cesium lanthanum oxide CsLa₃O₅ [#160]
functional: r2SCAN+rVV10
magnetic moment: 0.00 μB per atom

beta-MnO₂ [#136]
functional: DFT (r2SCAN)
highest magnetic moment on any atom: 2.39 Bohr magnetons
saturation magnetization: 0.00 T
FM stabilisation energy against the most favourable competing order: -59 meV per magnetic atom
experiment: ordered moment = 2.34 μB (rutile, for Mn, neutron scattering)

BaSi₃P₂S₄ [#15]
functional: hybrid DFT (HSE06)
calculated minimum direct energy gap: 3.01 eV

CdClF [#198]
functional: DFT (r2SCAN)
ρ_calc: 5.17 g/cm^3
energy relative to competing phases: 24 meV per atom
cohesive energy Ec: 2.99 eV/atom

copper scandium oxide Cu₃ScO₄ [#148]
functional: DFT (r2SCAN)
cohesive energy Ec: 4.89 eV/atom

CaBePF [#129]
functional: DFT (r2SCAN)
ΔHf: -2.14 eV/atom

strontium tantalum fluoride SrTa₂F₁₂ [#10]
functional: r2SCAN+rVV10
ΔHf: -3.67 eV/atom

sodium oxide Na₂O [#225]
functional: DFT (r2SCAN)
ρ_calc: 2.48 g/cm^3
energy relative to competing phases: -383 meV per atom
cohesive energy Ec: 3.02 eV/atom
experiment: density = 2.36 g/cm³, cohesive energy = 3.03 eV per atom (heats of formation)

Fe2GaAl3 [P4mm]
functional: DFT (r2SCAN)
energy relative to competing phases: 31 meV per atom

copper iron oxide CuFe₅O₈ [#166]
functional: r2SCAN+U
V/N: 10.6 Å³/atom

YNiMn2O6 [Pc]
functional: DFT (r2SCAN)
magnetic moment: 0.50 μB per atom

lanthanum manganese niobium oxide La₃Mn₂NbO₉ [#150]
functional: r2SCAN+U
smaller of the donor d-orbital contribution to the VBM and the acceptor d-orbital contribution to the CBM: 50 %